Free carriers (electrons) in Ga3AsSe3 (Cm) was studied in HSE06 + spin-orbit coupling, where its S (600 K, doping 1e+18 cm⁻³) equals -346 μV/K, its S (600 K, doping 1e+19 cm⁻³) equals -173 μV/K and its S (600 K, doping 1e+20 cm⁻³) equals -101 μV/K.

In experiments on Bi2O3 (P21/c), the bulk modulus is 85.4 GPa (alpha, monoclinic, powder, 300 K, high-pressure synchrotron XRD). α-Bi2O3 (P21/c) was studied in r2SCAN meta-GGA, where its pressure coefficient dω/dp of the highest optical phonon equals -1.5 cm-1/GPa, its Grueneisen coefficient of the highest-lying vibrational mode equals -0.14, its smallest Gruneisen parameter of phonon modes at 50 cm-1 and above equals -0.61 and its B_0 equals 49 GPa.

Within DFT (PBEsol), Ca3Ni3Si2 (Pnma) is found to have a plasma frequency of 2.4 eV, a root mean square electron velocity on the Fermi surface of 0.26 ×10⁶ m/s, a N(E_F) for both spins of 0.63 per eV per atom, an electron-phonon coupling parameter λ_ep of 0.27, an electron–phonon transport coupling constant λ_tr of 0.28 and a phonon energy at which the cumulative transport electron-phonon coupling reaches half its total of 19 meV.

Holes in the valence band of MgGa2Se4 (I-4) was studied in HSE06 + spin-orbit coupling, where its S (900 K, doping 1e+18 cm⁻³) equals 727 μV/K, its S (900 K, doping 1e+19 cm⁻³) equals 529 μV/K, its S (900 K, doping 1e+20 cm⁻³) equals 333 μV/K and its S (900 K, doping 1e+21 cm⁻³) equals 155 μV/K.

Within r2SCAN meta-GGA, LiCu2AsS4 (I-42m) is found to have a phonon free energy F_ph(50 K) of 40 meV atom⁻¹, a phonon free energy F_ph(100 K) of 37 meV atom⁻¹, a phonon free energy F_ph(200 K) of 21 meV atom⁻¹, a phonon free energy F_ph(298 K) of -4 meV atom⁻¹, a phonon free energy F_ph(600 K) of -124 meV atom⁻¹ and a phonon free energy F_ph(1000 K) of -341 meV atom⁻¹.

Within r²SCAN+rVV10 and r²SCAN, CsTbS2 (R-3m) is found to have a frequency of the strongest IR mode of 172 cm^-1, a band strength A of the most intense IR absorption of 1131 km/mol, a total intensity of the IR-active modes of 1462 km/mol and a highest polar LO phonon frequency of 292 cm^-1.

Within r²SCAN+rVV10 and r²SCAN, Ba2BiInS5 (Cmc21) is found to have a frequency of the strongest IR mode of 109 cm^-1, a band strength A of the most intense IR absorption of 789 km/mol, a total intensity of the IR-active modes of 3960 km/mol and a highest polar LO phonon frequency of 347 cm^-1.

CrTaO4 (I41md) was studied in r²SCAN+U and HSE06, where its frequency of the strongest IR mode equals 530 cm^-1, its band strength A of the most intense IR absorption equals 1558 km/mol, its total intensity of the IR-active modes equals 7833 km/mol and its highest polar LO phonon frequency equals 817 cm^-1.